First-principles data

1. Co<sub>2</sub>ZrSi<sub>2</sub> (cobalt zirconium silicide) (I4/mmm, no. 139), +1.5% biaxial strain in the (100) plane: DFT (r2SCAN) cell length c 9.744 Å, density 6.510 g/cm^3, mean NN distance 2.362 Å, shortest Co–X distance (X in the first shell) 2.229 Å, d<sub>max</sub> from Co to its first coordination shell 2.249 Å, ε<sub>zz</sub> (z normal to the (100) plane) -1.089 %
2. uranic oxide (P6/mmm, no. 191): rVV10 elastic stiffness constant C<sub>13</sub> 34.57 GPa, elastic stiffness constant C<sub>33</sub> 505.3 GPa, elastic stiffness constant C<sub>44</sub> 32.44 GPa, median ħω of optical transitions 2.882 eV, Hill-averaged Poisson ratio 0.421
3. intermetallic YGaSn (P6/mmm, no. 191): SevenNet-0 (machine-learned potential) (remark: doubtful: it relaxed to a cell whose proportions differ from the given one's by over 8%; without LO-TO splitting) highest-frequency Γ mode without LO–TO splitting 180 cm-1
4. Ca<sub>4</sub>HgTe<sub>4</sub>S (Immm, no. 71): DFT (r2SCAN) reciprocal of the direction-averaged inverse hole effective mass 0.363 m_e
5. ZrPd2In (Fm-3m): SevenNet-l3i5 (machine-learned potential) formation energy per atom -0.70 eV atom⁻¹
6. WGeO<sub>4</sub> (P-42<sub>1</sub>m, no. 113): MACE-MPA-0 (machine-learned potential) elastic stiffness constant C<sub>44</sub> 99.35 GPa, Hill-averaged Poisson ratio 0.281, longitudinal sound velocity v<sub>l</sub> (polycrystalline) 6.157 km/s, polycrystalline transverse sound velocity 3.396 km/s, Debye temperature (elastic) 506.1 K
7. tin ditelluride (I4/mcm, no. 140), on the lattice of PbTe2: r2SCAN-L N(E) within ~0.2 eV of E<sub>F</sub> 0.086 states/eV per atom
8. GeSi2 (P-3m1), +2.4% biaxial strain in the (0001) plane: rSCAN calculated band gap 0.35 eV
9. LiF2H (R-3m), +4.5% biaxial strain in the (11-20) plane: DFT (PBEsol) frequency of the lowest Γ-point optical mode (negative values denote imaginary frequencies) 133.4 cm-1, one-third of the trace of the high-frequency dielectric tensor 1.914, isotropically averaged refractive index n(λ → ∞) 1.383; vs experimental value: unstrained LiF2H (R-3m): refractive index 1.408 (at 589 nm, greatest principal value)
10. intermetallic MgSc<sub>4</sub>Ir<sub>2</sub> (R-3m, no. 166): DFT (r2SCAN) calculated band gap 0.00 eV
11. ordered InP<sub>0.5</sub>As<sub>0.5</sub> (P-4m2, no. 115): PET-MAD-S 1.6 (machine-learned potential) arithmetic mean of the Voigt and Reuss shear moduli 26.55 GPa, VRH Young's modulus 69.44 GPa, energy relative to the P3m1 phase -9.87 meV per atom, Hill-averaged Poisson ratio 0.308, H<sub>V</sub> (empirical estimate) 4.009 GPa, longitudinal sound velocity v<sub>l</sub> (polycrystalline) 4.308 km/s
12. V2MoSe6 (P-6m2), +2% uniaxial strain along [11-20]: hybrid DFT (HSE06) calculated band gap 0.24 eV
13. Pb<sub>2</sub>CdSn<sub>2</sub>S<sub>5</sub> (lead cadmium tin sulfide) (R-3m, no. 166), +0.5% biaxial strain in the (0001) plane: hybrid DFT (HSE06) lattice constant a 4.130 Å, cell length c 49.86 Å, density 6.254 g/cm^3, mean NN distance 2.890 Å, shortest Sn–X distance (X in the first shell) 2.905 Å, d<sub>max</sub> from Sn to its first coordination shell 2.911 Å
14. wurtzite CdSe (P63mc), +2.4% uniaxial strain along [1-100]: DFT (r2SCAN) atomic volume 29.0 Å³ per atom; vs experimental value: unstrained CdSe (P63mc): volume 28.05 Å³/atom (diffraction)
15. CrPdAu6 (C2/m): OFR2 net magnetic moment μ 0.53 μB per atom
16. K2BaPb2Te4 (C2/m): PET-OMat-S (machine-learned potential) formation energy per atom -0.89 eV atom⁻¹
17. Zr<sub>2</sub>IrNi<sub>3</sub>Si<sub>4</sub> (zirconium iridium nickel silicide) (P-4m2, no. 115): TPSS (remark: doubtful: it includes the strain energy of another functional's geometry) formation energy per atom -0.87 eV atom⁻¹
18. Bi<sub>2</sub>Si<sub>3</sub>S<sub>9</sub> (P6<sub>3</sub>/m, no. 176): r2SCAN+D3(BJ) electron effective mass m* 0.91 m_e
19. NiAgPd2In2 (P3m1), +2% biaxial strain in the (11-20) plane: DFT (r2SCAN) calculated band gap 0.00 eV
20. tetragonal calcium titanium trioxide perovskite, +1.5% uniaxial strain along [110]: SOGGA11 calculated minimum direct band gap 2.269 eV; vs experimental value: unstrained CaTiO3 (orthorhombic perovskite, Pnma): smallest direct gap 3.5 eV (Gamma-Gamma, approximate)
21. 4H-SiC (P63mc), +1.5% shear strain between [1-100] and [11-20]: MACE-MPA-0 (machine-learned potential) strain energy per atom 1.180 meV per atom, shear stress 2.378 GPa
22. MnFe2 (Fmmm), -0.8% biaxial strain in the (001) plane: MEAM (force field) strain energy per atom 1.563 meV per atom, mean in-plane stress σ<sub>∥</sub> (positive = tensile) -2.684 GPa
23. BeHgZnCdS<sub>4</sub> (Cm, no. 8): PET-OMAD-S (machine-learned potential) frequency of the lowest Γ-point optical mode (negative values denote imaginary frequencies) 30.87 cm-1
24. intermetallic MnZn<sub>2</sub>Al<sub>6</sub> (P-62c, no. 190): DFT-LDA net magnetic moment μ 0.00 μB per atom